Simulation summary

Experiment gives undoped MoO3 (orthorhombic alpha-MoO3, Pnma) a band gap of 3.2 eV. When a N substitutional on O (N_O) (2-fold site) in molybdenum(VI) oxide-II (space group P21/m) (with 8.33% nitrogen) is calculated with HSE06@PBE (remark: doubtful), the calculated widest gap near the Fermi level is 1.710 eV.
When a neutral N interstitial in Al5GaN6 (space group P31m) (36-atom cell) is calculated with PBE+D3(BJ), the calculated widest gap near the Fermi level is 1.689 eV and the calculated gap between filled and empty levels is 0.319 eV.
We ran HSE06@PBE on ordered W0.5Mo0.5SeTe (space group P3m1) and found that its calculated widest gap near the Fermi level is 1.135 eV and its calculated gap between filled and empty levels is 1.135 eV.
We ran HSE06+D3(BJ) on Sr2HfSnO6 (strontium hafnium tin oxide) (space group C2/m) and found that its calculated widest gap near the Fermi level is 5.890 eV and its calculated gap between filled and empty levels is 5.890 eV.
We ran r2SCAN meta-GGA on ordered Zr0.5Hf0.5O2 (space group P-4m2) and found that its calculated widest gap near the Fermi level is 4.837 eV and its calculated gap between filled and empty levels is 4.837 eV.
When a K substitutional on Na (K_Na) (site 2 of 2) in Na2PS3 (space group C2/m) (1/12 substitution) is calculated with r2SCAN meta-GGA, the calculated widest gap near the Fermi level is 3.188 eV and the calculated gap between filled and empty levels is 3.188 eV.
When a neutral interstitial H atom (H_i) in ordered Hf0.25Zr0.75O2 (space group I-42m) (24-atom host supercell) is calculated with revPBE, the calculated widest gap near the Fermi level is 3.846 eV and the calculated gap between filled and empty levels is 0.000 eV.
We ran SCAN on Ge2SiN4 (space group Pm) and found that its calculated widest gap near the Fermi level is 3.347 eV and its calculated gap between filled and empty levels is 3.347 eV.
When ordered K0.5Na0.5SbO3 (space group R3) is calculated with HSE06@PBE, the calculated widest gap near the Fermi level is 4.200 eV and the calculated gap between filled and empty levels is 4.200 eV.
When WMoTe4 (space group P-6m2) is calculated with HSE06@PBE, the calculated widest gap near the Fermi level is 1.155 eV and the calculated gap between filled and empty levels is 1.155 eV.
When K4AgAuSb2 (potassium silver gold antimonide) (space group C2/m) is calculated with HSE06@PBE, the calculated widest gap near the Fermi level is 1.546 eV and the calculated gap between filled and empty levels is 1.546 eV.
When a neutral Na-on-Pt antisite (6-fold site) in NaPt2Se3 (space group P63mc) (24-atom cell) is calculated with DFT (PBEsol) (remark: doubtful: the moment doesn't fit the electron count, so bands are partly filled on this k-mesh), the calculated widest gap near the Fermi level is 0.369 eV and the calculated gap between filled and empty levels is 0.000 eV.
Measurements on GeS (orthorhombic) find a band gap of 1.6 eV (indirect). We ran DFT (PBEsol) on GeS (germanium monosulfide) (space group R3m) and found that its calculated widest gap near the Fermi level is 0.244 eV and its calculated gap between filled and empty levels is 0.244 eV.
In the lab, SnSSe (alloy, P-3m1) shows a band gap of 1.59 eV (nanostructure, diffuse reflectance). When an Al substitutional on Sn (Al_Sn) (next to 6 S) in SnSSe (space group P3m1) (with 12.5% aluminum) is calculated with rev-vdW-DF2, the calculated widest gap near the Fermi level is 0.231 eV and the calculated gap between filled and empty levels is 0.000 eV.
Experiment gives Mg0.25Zn0.75O (alloy, wurtzite, P63mc) a band gap of 3.8 eV (film, 300 K, optical absorption). We ran r2SCAN meta-GGA on a Cu substitutional on Mg (Cu_Mg) in ordered Mg0.25Zn0.75O (space group P3m1) (1/4 substitution) and found that its calculated widest gap near the Fermi level is 0.530 eV and its calculated gap between filled and empty levels is 0.417 eV.
When Ba2TiSnO6 (barium titanium tin oxide) (space group P4mm) is calculated with DFT-LDA, the calculated widest gap near the Fermi level is 2.452 eV and the calculated gap between filled and empty levels is 2.452 eV.